formula	space group	system	theory	average volume per atom [Å3/atom]	experiment
MgGePBi	R3m	at 2 GPa	PET-MAD-S 1.6 (machine-learned potential)	25	-
Zn₃GaAlO₆	R3m, No. 160	+1.5% axial strain in the [0001] direction	SevenNet-0 (machine-learned potential)	11	-
Zr₄PtZn	C2/m, No. 12	+3% axial strain in the [100] direction	DFT-PBEsol	20	-
Zr₂Rh₄AlSb	R3̄m, No. 166	(0001) plane strained biaxially by -1%	MACE-MPA-0 (machine-learned potential)	17	-
2H-gallium phosphide	-	-	AM05	20	GaP (F-43m): volume 20.24 Å³/atom (diffraction)
Fe2Co3Pd3	P4mm	-	EAM (force field)	13	-
Bi₃Te₂Se	P3m1, No. 156	(0001) plane strained biaxially by +1%	PBE+D3(BJ)	32	-
AgBiGe₂P₄	I4̄, No. 82	(001) plane strained biaxially by +1%	DFT (LDA)	22	-
FePtB2	Pmc21	-	DFT-PBEsol	9	-
KBe₂BO₃F₂	R32, No. 155	-	DFT-r2SCAN	12	volume 11.78 Å³/atom (diffraction)
ordered GeS₀.₂₅Se₀.₇₅	Pm, No. 6	-	rev-vdW-DF2	23	-
HfMoS₅	I4mm, No. 107	-	MACE-MPA-0 (machine-learned potential)	36	-
BaTiO₂S	P4/mmm, No. 123	-	MACE-MPA-0 (machine-learned potential)	16	-
Co₃NiAl₄	R3, No. 146	-	EAM (force field)	14	-
CoPt₂Ni₉	P4/mmm, No. 123	-	DFT-PBE	12	-
tungsten trioxide (WO₃)	Pm3̄m, No. 221	(110) plane strained biaxially by -2%	DFT-PBE	14	unstrained WO3 (P21/c): volume 13.22 Å³/atom (diffraction)